At the r2SCAN level, monoclinic Ta3VO10 [Pm] (-0.8% biaxial strain in the (001) plane) shows a volume of 13 Å³ per atom.

At the PBE+D3 level, wurtzite CdSe [P63mc] (+1.5% uniaxial strain along [0001]) shows a volume of 29 Å³ per atom. Experiment gives unstrained CdSe (P63mc) a volume of 28.05 Å³/atom (diffraction).